| Compound | Symmetry | System | Functional | Remark | Result | experimental value |
|---|---|---|---|---|---|---|
| hexagonal GeO2 | - | - | LDA | - | G-modulus 23 GPa; elastic modulus 58 GPa | GeO2 (amorphous): Young's modulus = 43 GPa; GeO2 (amorphous, vitreous): shear modulus = 18.1 GPa (298 K) |
| Ag1 Cs2 S4 V1 | No. 70 | - | r2SCAN | - | mean atomic volume 31 Å³/atom | volume = 30.87 Å³/atom (diffraction) |
| Be4 S5 Zn1 | No. 36 | - | r2SCAN | - | mean atomic volume 15 Å³/atom | - |
| SrSc6Hf7N14 | R-3 | (2-1-13) surface | r2SCAN | - | specific surface energy 1.6 J/m² | - |
| nitratine (NaNO3) | R-3c | - | r2SCAN+rVV10 | - | theoretical bandgap 3.6 eV | - |
| B2 Cs2 Ga2 O7 | No. 163 | - | r2SCAN | - | mean atomic volume 16 Å³/atom | B2 Cs2 Ga2 O7 (P21/c): volume = 16.25 Å³/atom (295 K, diffraction) |
| HAs3O8 | P1 | - | r2SCAN+D4 | - | magnetic moment 0.0 μB/atom | - |
| Rb1 Sb1 | No. 19 | - | r2SCAN+rVV10 | - | K_0 15 GPa | - |
| As1 Sb2 Sr5 | No. 62 | - | r2SCAN+rVV10 | - | equilibrium crystal shape (ECS) elongation 1.11; flatness of the equilibrium crystal shape 1.05; surface area fraction of the dominant form on the equilibrium crystal shape 22 %; area-weighted mean surface energy from the Wulff construction 0.70 J/m²; ΔE_f (5 nm particle) -1.081 eV/atom; sphericity of the equilibrium crystal shape 0.96 | - |
| Au1 Cs2 H2 | No. 139 | - | r2SCAN+rVV10 | the magnetic order is undecided | magnetic moment 0.1 μB/atom | - |
| As1 Hf1 Rb1 S1 | No. 160 | - | r2SCANh | - | theoretical bandgap 1.1 eV | - |
| As1 Ge10 Mg16 N31 Si6 | No. 1 | - | a fit to the RPA's screening (on r2SCAN's bands) | - | range-separation parameter 1.35 Å⁻¹ | - |
| Al1 Bi1 Mn2 O8 Pb1 | No. 8 | - | r2SCAN+U+rVV10 | - | ρ 6.95 g/cm^3; E_hull (compound itself excluded from the hull) 41 meV per atom | - |
| Cu1 F8 Li7 | No. 225 | - | r2SCAN | - | G-modulus 36 GPa; elastic modulus 93 GPa | - |
| Nb4 S4 Ta1 | No. 6 | - | r2SCAN | - | mean atomic volume 16 Å³/atom | - |
| C3 Mg1 N2 Ti4 | No. 166 | - | PBEsol | - | magnetic moment 0.0 μB/atom | - |
| Ca4WO7 | P21 | - | HSE06 | - | mean atomic volume 13 Å³/atom | - |
| Li1 Sn3 | No. 166 | - | r2SCAN | - | E_form -0.1 eV/atom | - |
| MgCdSn2As4 | I-4 | - | HSEsol | - | magnetic moment 0.0 μB/atom | - |
| ordered LiGa0.5Al0.5Si2As4 | No. 81 | - | r2SCAN | - | magnetic moment 0.0 μB/atom | - |
| I1 La24 O1 Te45 | No. 8 | - | r2SCAN | - | E_form -1.7 eV/atom | - |
| ScNi4P3 | P4/mmm | - | r2SCAN | - | magnetic moment 0.0 μB/atom | - |
| Sc3Si2 | P4/mbm | - | r2SCAN | - | theoretical bandgap 0.0 eV | - |
| SrY9Ga2S8 | P2/m | (301) surface | PBEsol | - | specific surface energy 0.7 J/m² | - |